Experimentally, BiNbO4 (P-1) has a band gap of 3.36 eV (powder, diffuse reflectance). Calculations on monoclinic bismuth niobium oxide (BiNbO4) (P2/c) with HSE12s+SOC yield a calculated Eg (direct) of 3.197 eV and a mh* (harmonic average over directions) of 0.752 m₀.
With optB88-vdW, we obtain for tetragonal rubidium potassium technetium oxide (Rb2KTcO4) (I-4) (at a pressure of 2.5 GPa) a calculated Eg (direct) of 1.194 eV.